{"formula": "tetragonal BaO2", "sg": "I4/mmm", "measured": "static permittivity = 10.7 (298 K, at 2 MHz)", "xc": "DFT-LDA", "static εr": 14.2}
{"formula": "bismuthinite (Bi2S3)", "measured": "Young's modulus = 41.5 GPa", "xc": "optB88-vdW", "polycrystalline shear modulus G [GPa]": 17.0, "polycrystalline Young's modulus E [GPa]": 44.0, "polycrystalline Poisson's ratio ν": 0.291, "elastic tensor component C11 [GPa]": 41.6, "elastic tensor component C12 [GPa]": 22.7, "elastic tensor component C13 [GPa]": 19.9}
{"formula": "cubic NdB6", "sg": "No. 221", "measured": "volume = 10.05 Å³/atom (diffraction)", "xc": "LAK", "atomic volume [Å³ per atom]": 10.2}
{"formula": "β-Ga2Se3", "sg": "Cc", "measured": "band gap = 1.98 eV (β, 300 K, electrical)", "xc": "B3LYP", "calculated smallest direct band-gap energy Eg,dir [eV]": 2.16}
{"formula": "hexagonal K3SmGa3B12S12I", "sg": "No. 182", "measured": "volume = 21.05 Å³/atom (293 K, diffraction)", "xc": "vdW-DF-cx", "atomic volume [Å³ per atom]": 20.8}
{"formula": "LuAg2", "sg": "I4/mmm", "measured": "a = 3.628, c = 9.113 Å (MoSi2 type)", "xc": "optB86b-vdW", "unit-cell edge length a [Å]": 3.630, "c [Å]": 9.076}
{"formula": "spinel CdCr2Se4", "sg": "No. 227", "xc": "PBE0", "polycrystalline shear modulus G [GPa]": 29.8, "polycrystalline Young's modulus E [GPa]": 78.8, "polycrystalline Poisson's ratio ν": 0.321, "elastic tensor component C11 [GPa]": 100, "elastic tensor component C12 [GPa]": 60.2, "elastic tensor component C13 [GPa]": 60.2}
{"formula": "YB6", "sg": "Pm-3m", "xc": "B3LYP", "ΔEf [eV atom⁻¹]": -0.45}